First-principles data

Calculations on Te (Pm-3m, no. 221) with MS2 yield a computed band gap of 0.00 eV. In the lab, Te (hexagonal, P3121) shows a band gap of 0.34 eV.

With vdW-DF-C09, we obtain for Cd5Ga3 (Pmmm) (remark: doubtful) a density of states within about 0.2 eV of the Fermi level of 0.339 states/eV per atom.

With rigid-ion Morse (force field), we obtain for ZrTiO₄ (zirconium titanium oxide) (Cmmm, no. 65) (biaxial ε_∥ = +1.6%, (100) plane) an energy relative to the unstrained cell of 8.466 meV/atom and a mean in-plane stress, positive in tension of 7.102 GPa.

Calculations on Ga₂PAs (P3m1, no. 156) with PET-OMAD-S (machine-learned potential) yield a volume of 21.4 Å³/atom.

Calculations on Pb₅C₄Ge (R3m, no. 160) with LDA yield a density of states within about 0.2 eV of the Fermi level of 0.180 states/eV per atom.

With PBEsol, we obtain for InGa2N3 (R3) a mean electron mass of 0.10 m_e.

With r²SCAN, we obtain for RbCoGe₃O₈ (C2, no. 5) a net moment of 0.00 μB/atom.

With PET-MAD-S 1.6 (machine-learned potential), we obtain for Hf₂W intermetallic (Cmmm, no. 65) a volume of 19.7 Å³/atom.

Calculations on Ga₈Se₇S (P3m1, no. 156) with PBE+D3 yield a mean electron mass of 0.13 m_e.

With PET-MAD-S 1.6 (machine-learned potential), we obtain for CsAlH₄ (cesium aluminum hydride) (I-4m2, no. 119) an energy of formation of -0.23 eV/atom. Experimentally, CsAlH4 (phase not stated) has a formation enthalpy of -164.8 kJ/mol (single crystal).

Calculations on GeSiO₄ (P-3m1, no. 164) with PBE yield a lattice constant a of 5.438 Å, a lattice constant c of 8.989 Å, a density of 2.376 g/cm³, a mean distance to the nearest neighbour of 1.660 Å, a shortest distance from Si to its first shell of neighbours of 1.618 Å and a longest distance from Si to its first shell of neighbours of 1.645 Å.

Calculations on SnGe (tin germanide) (I-4m2, no. 119) (at 6 gigapascals) with r²SCAN yield a volume of 21.4 Å³/atom.

With r²SCAN, we obtain for Sr₂TiNbO₆ (strontium titanium niobium oxide) (P4/mmm, no. 123) (biaxial ε_∥ = +1.5%, (001) plane) a density of states within about 0.2 eV of the Fermi level of 0.227 states/eV per atom, an energy relative to the unstrained cell of 6.898 meV/atom and a mean in-plane stress, positive in tension of 5.582 GPa.

Calculations on Hf₃ZrO₈ (hafnium zirconium oxide) (P-43m, no. 215) with revPBE yield a volume of 11.4 Å³/atom.

With HSE06@PBE, we obtain for Na₂PbO₂ (sodium lead oxide) (P2₁2₁2₁, no. 19) a computed band gap of 3.21 eV.

With PBEsol, we obtain for Pr₂O₂Se (P-3m1, no. 164) a volume of 18.4 Å³/atom. In the lab, Pr2O2Se (P-3m1) shows a volume of 19.66 Å³/atom (diffraction).